Computed values

When Ge2N2S [I4/mmm, no. 139] is calculated with PBEsol, the volume is 15.8 Å³/atom.
When RaSrSTe [R3m] (+1% uniaxial strain along [0001]) is calculated with r2SCAN+rVV10, the volume is 36.3 Å³/atom.
When Au2In2SnSb (gold indium tin antimonide) [R3m, no. 160] is calculated with SevenNet-l3i5 (machine-learned potential), the single-crystal elastic constant C11 is 72.08 GPa, the single-crystal elastic constant C12 is 60.83 GPa, the single-crystal elastic constant C13 is 63.40 GPa, the single-crystal elastic constant C33 is 72.70 GPa and the single-crystal elastic constant C44 is 3.12 GPa.
When GeSi [P3m1, no. 156] is calculated with PBEsol (remark: without LO-TO splitting), the highest-frequency Γ mode without LO–TO splitting is 406 cm-1. In the lab, Si0.5Ge0.5 (diamond-type random alloy, Fd-3m) shows a highest zone-centre phonon of 490 cm⁻¹ (film, 300 K, Raman scattering).
We ran HSE06 on Rb2AuF5 (rubidium gold fluoride) [P4/mmm, no. 123] and found that its volume is 21.6 Å³/atom.
When K2SnSe3 (potassium tin selenide) [P-1, no. 2] is calculated with PBEsol, the computed smallest valence-to-conduction band gap at the same k-point is 1.613 eV.
We ran r2SCAN on MgBe2Zn2S5 (magnesium beryllium zinc sulfide) [R3m, no. 160] and found that its reciprocal of the direction-averaged inverse hole effective mass is 0.565 m0.
When NiAl2 intermetallic [I4/mcm, no. 140] is calculated with r2SCAN, the ρλ product along [001] is 14.60 10⁻¹⁶ Ω m².
We ran PBEsol on InAlN2 (indium aluminum nitride) [R3m, no. 160] and found that its softest optical mode frequency at q = 0 (negative if unstable) is 62.95 cm-1.
When SrCaTe2 (strontium calcium telluride) [P4/mmm, no. 123] is calculated with PBEsol on HSE06 bands+SOC, the μn (directional avg., T = 300 K) is 65.80 cm² V⁻¹ s⁻¹, the μe in the basal plane at 300 K is 64.75 cm² V⁻¹ s⁻¹, the mobility of electrons parallel to the c axis at T = 300 K is 67.89 cm² V⁻¹ s⁻¹, the direction-averaged hole drift mobility at 300 K is 50.98 cm² V⁻¹ s⁻¹, the mobility of holes parallel to the basal plane at T = 300 K is 51.58 cm² V⁻¹ s⁻¹ and the hole mobility along the c axis at 300 K is 49.78 cm² V⁻¹ s⁻¹.
When Na2MnSnS4 (sodium manganese tin sulfide) [I-4, no. 82] is calculated with PBEsol, the reciprocal of the direction-averaged inverse hole effective mass is 8.735 m0, the G_VRH is 7.36 GPa, the VRH Young's modulus is 20.25 GPa, the highest zone-center phonon frequency of the computed cell is 345.1 cm-1, the maximum local spin moment is 4.037 μB and the Poisson's ratio (Hill) is 0.376.
We ran r2SCAN+D3(BJ) on SrV2O6 [C2/m] (+2.4% biaxial strain in the (010) plane) and found that its volume is 13.4 Å³/atom. Measurements on unstrained SrV2O6 (Pnma) find a volume of 12.49 Å³/atom (diffraction).
We ran r2SCAN on SrTiSb (strontium titanium antimonide) [I4/mmm, no. 139] (+1% biaxial strain in the (110) plane) and found that its volume is 28.1 Å³/atom.
When Ti4CuAg intermetallic [P4/mmm, no. 123] is calculated with HSE06 (remark: doubtful: it includes the strain energy of another functional's geometry), the heat of formation is -0.07 eV/atom.
When Ba2SrCa [Cmm2] is calculated with PBEsol, the softest optical mode frequency at q = 0 (negative if unstable) is 26.77 cm-1.
When FeV2S6 (iron vanadium sulfide) [C2/m, no. 12] is calculated with rVV10, the average DOS within approximately ±0.2 eV of the Fermi level is 0.434 states/eV per atom.